When Ag₃Sc₂ in I4/mmm (at 2.5 gigapascals) is calculated with r²SCAN, the average volume per atom is 18.7 Å³/atom. When ordered MgS₀.₂₅Se₀.₇₅ in Pm3̄m (-1.5% axial strain in the [001] direction) is calculated with PET-OMat-S (machine-learned potential), the average volume per atom is 20.0 Å³/atom. We ran MACE-MPA-0+D3(BJ) (machine-learned potential) on Zn₃HgBeS₃Te₂ in Cm and found that its average volume per atom is 22.4 Å³/atom. When FeN in I4/mmm is calculated with GGA-PBEsol, the average volume per atom is 8.0 Å³/atom. Measurements on FeN (F-43m) find a volume of 9.99 Å³/atom (diffraction). We ran r²SCAN on AlGaNAs in P3m1 and found that its average volume per atom is 16.5 Å³/atom. When LuOF in P2₁/c is calculated with r²SCAN, the average volume per atom is 13.3 Å³/atom. We ran GGA-PBEsol on W₂NbS₄ in C2/m and found that its average volume per atom is 16.1 Å³/atom. We ran r²SCAN+D3(BJ)-ATM on Cd₂BeTe₃ in Cmc2₁ and found that its average volume per atom is 29.9 Å³/atom. We ran GGA-PBEsol on Pt₃Ru₅ in Amm2 and found that its average volume per atom is 14.0 Å³/atom. We ran LDA on Ca₂AsH in P3̄m1 and found that its average volume per atom is 23.3 Å³/atom. We ran PET-MAD-S 1.6 (machine-learned potential) on InCuTe₂ in Pmn2₁ and found that its average volume per atom is 30.4 Å³/atom. When InCuTe2 (I-42d) is measured, the volume is 29.33 Å³/atom (diffraction). When PdNb₂ in Fmmm (+0.5% isotropic strain within the (100) plane) is calculated with LDA, the average volume per atom is 16.1 Å³/atom. When ordered Lu₂S₂Te₀.₅Se₀.₅ in C2/m is calculated with r²SCAN+SOC, the average volume per atom is 26.8 Å³/atom. We ran LDA on Bi₂H₂ClI₃ in P3m1 and found that its average volume per atom is 24.6 Å³/atom. When PtTa in Cmcm (-3% isotropic strain within the (010) plane) is calculated with EAM (force field), the average volume per atom is 16.6 Å³/atom. When Ta5Rh in P4/mmm (+1% biaxial strain in the (001) plane) is calculated with GGA-PBEsol, the average volume per atom is 17.1 Å³/atom. We ran r²SCAN on In₄N₂PSb in P3m1 (-2% isotropic strain within the (0001) plane) and found that its average volume per atom is 21.6 Å³/atom. We ran r²SCAN on WY₂N₄ in Fddd and found that its average volume per atom is 14.9 Å³/atom. When NbTl₂RbSe₄ in I4̄2m (at 2 gigapascals) is calculated with r²SCANh, the average volume per atom is 30.2 Å³/atom. We ran OFR2 on ordered In₀.₂Al₀.₈P₀.₂As₀.₈ in R3m (+0.75% axial strain in the [0001] direction) and found that its average volume per atom is 23.3 Å³/atom. When ScRbO₂ in P4/nmm (at 3 gigapascals) is calculated with MS-B86bl, the average volume per atom is 17.6 Å³/atom. In the lab, ScRbO2 (P63/mmc) at ambient pressure shows a volume of 14.63 Å³/atom (diffraction). When ZnCu₂SiSe₂Te₂ in Fmm2 (-2% axial strain in the [001] direction) is calculated with GGA-PBEsol, the average volume per atom is 23.2 Å³/atom. We ran LAK on RhAgCs₂H₆ in P3̄m1 and found that its average volume per atom is 18.7 Å³/atom. We ran r²SCAN+SOC on GaZn₂Ru in P6₃/mmc and found that its average volume per atom is 15.2 Å³/atom. We ran r²SCAN on CaPdNiP2 in I-4m2 (+2.4% uniaxial strain along [001]) and found that its average volume per atom is 15.6 Å³/atom. We ran HSE on GaRuAl in Pmmm and found that its average volume per atom is 16.5 Å³/atom. We ran PET-OMat-S (machine-learned potential) on CuAu-I-type MnPt and found that its average volume per atom is 15.0 Å³/atom. Experimentally, it has a volume of 14.66 Å³/atom (diffraction). When In₂Al₂PBi₃ in R3m is calculated with vdW-DF-C09, the average volume per atom is 32.2 Å³/atom. We ran SOGGA11 on GaMnSi in P4/nmm and found that its average volume per atom is 13.1 Å³/atom. We ran PET-OMat-S (machine-learned potential) on Ga₂Al₅As₅Bi₂ in R3m and found that its average volume per atom is 26.1 Å³/atom. We ran r²SCAN on BaN6 in Fddd and found that its average volume per atom is 17.2 Å³/atom. When KRbF4 in Cmmm is calculated with vdW-DF3-opt2, the average volume per atom is 17.4 Å³/atom.